- zinc monoxide, nanosheet: RPBE electron affinity 2.63 eV
- Al2NP (space group P-4m2): PET-OMAD-S (machine-learned potential) formation enthalpy -0.76 eV/atom
- ordered Sc0.5In0.5N (space group #156), -1% equibiaxial strain in (0001): HSEsol calculated minimum direct energy gap 2.451 eV
- diyttrium trichloride (space group #12), (001) in-plane biaxial strain of +3.6%, no out-of-plane cell relaxation: HSE06@PBE calculated bandgap 1.18 eV [observed: Y2Cl3 (C2/m): optical gap 1.14 eV (at room temperature, from optical reflectance, on a pressed powder)]
- Sn4Ge2SeTe5 (space group #156), -3% equibiaxial strain in (0001): SevenNet-0 (machine-learned potential) strain energy E_s 9.154 meV/atom, average in-plane normal stress (+ tensile, − compressive) -1.665 GPa
- Ni2AsSb (space group P-6m2), at 2 GPa: PBE lattice parameter a 3.795 Å, c 5.085 Å, density 8.221 g/cm3, average distance from each atom to its closest neighbor 2.481 Å, minimum first-shell distance around As 2.505 Å, longest As–neighbour distance in the first coordination sphere 2.505 Å
- carbon, nanosheet, in-plane strain: -1.2%, biaxial: GFN1-xTB (tight binding) (remark: without LO-TO splitting) highest optical phonon frequency at Γ 1581 cm⁻¹
- LiNbSe3 (space group #167): r²SCAN calculated bandgap 0.00 eV
- Cu2Mn3VO8 (space group #166): PBEsol volume per atom 9.8 A^3/atom
- SnIn2S2Te2 (space group #119): PBE near-Fermi-level density of states (DOS, window half-width ≈ 0.2 eV) 0.263 states/eV per atom
- CuBeAs (space group #194): PBE density 5.689 g/cm3, average distance from each atom to its closest neighbor 2.380 Å, lattice parameter a 3.766 Å, c 7.010 Å, mean bond length between the Cu site and its 12 nearest neighbours 2.793 Å
- ordered AgTa0.5Nb0.5O3 (space group #146), +2% equibiaxial strain in (11-20): PBE calculated minimum direct energy gap 2.050 eV
- Li3SrAlTe4 (space group #215), -2% equibiaxial strain in (001): PBE electron effective mass m* 0.32 m₀
- RuCuGa (space group #107), lattice parameters set to RuCuAl values: PBEsol near-Fermi-level density of states (DOS, window half-width ≈ 0.2 eV) 0.954 states/eV per atom, average band velocity magnitude at E_F 2.988 10⁵ m/s
- MgFBr (space group #194), +2.4% [1-100] uniaxial strain, lateral dimensions fixed: optB88-vdW calculated minimum direct energy gap 3.424 eV
- PdNi3Si4 (space group #6): PBEsol (remark: doubtful: it includes the strain energy of another functional's geometry) formation enthalpy -0.56 eV/atom
- MgPbO2, nanosheet: LDA calculated bandgap 2.91 eV
- Mg2TlAlI8 (space group #65): PBEsol formation enthalpy -0.90 eV/atom
- TiPt2SeTe5 (space group #156): PBE magnetic moment 0.05 μB/atom
- Si2O3H2 (space group R-3), +2.4% uniaxial strain along [0001], other dimensions held: HSE06@PBE calculated bandgap 8.19 eV
- GaSb (space group P4/nmm): rev-vdW-DF2 lattice parameter a 3.209 Å, c 9.221 Å, density 6.698 g/cm3, average distance from each atom to its closest neighbor 3.075 Å, shortest interatomic distance involving Ga 2.986 Å [observed: GaSb (zincblende, F-43m): density 5.614 g/cm³]
- GeSi5 (space group I-4m2), -1.5% biaxial strain in the (110) plane, other dimensions held: r2SCANh calculated bandgap 1.06 eV
- α-gallium sesquioxide (space group #167), +2.4% equibiaxial strain in (0001): r²SCAN volume per atom 9.9 A^3/atom [observed: unstrained Ga2O3 (C2/m): volume 10.44 Å³/atom (273 K, diffraction)]
- MgHgBi (space group #216): r2SCAN+D3(BJ) calculated bandgap 0.00 eV
- Al4NPSb2 (space group #160): PBE volume per atom 22.5 A^3/atom
- ordered Ba0.5Sr0.5ZrO3 (space group #123), +1.6% [100] uniaxial strain, lateral dimensions fixed: PBE (remark: doubtful) hole effective mass (harmonic mean over directions) 1.209 m₀
- Ba2ZrSnO6 (space group #123), at a pressure of 12 GPa: PBE lowest q = 0 optical phonon frequency ν_opt (minus sign if imaginary) 98.26 cm⁻¹, one-third of the trace of the high-frequency dielectric tensor 4.607
- W2RuIrO8 (space group #35): PET-OMat-S (machine-learned potential) lowest q = 0 optical phonon frequency ν_opt (minus sign if imaginary) 152.8 cm⁻¹
- pyrite-type CdSe2: PBEsol volume per atom 24.1 A^3/atom
- carborundum (space group #166): PBE+D4 formation enthalpy 0.02 eV/atom [observed: SiC (β, cubic, F-43m): formation enthalpy -65.3 kJ/mol (298 K)]
- Sr2TiNbO6 (space group P4/mmm), -0.8% biaxial strain in the (110) plane: PET-OMat-S (machine-learned potential) strain energy E_s 1.835 meV/atom, average in-plane normal stress (+ tensile, − compressive) -2.887 GPa
- Li3BiSe3 (space group R3c): PBEsol formation enthalpy -0.88 eV/atom